First-principles data

| crystal | symmetry | theory | result | expt. |
|---|---|---|---|---|
| Li3Nb2VCo3Al3 | Imm2 | GGA-PBEsol | energy of formation -0.32 eV per atom | - |
| tetragonal ZnMoO4 | I4_1/a | TM | volume 11.0 Å³ per atom | ZnMoO4 (P-1): volume = 14.27 Å³/atom (diffraction) |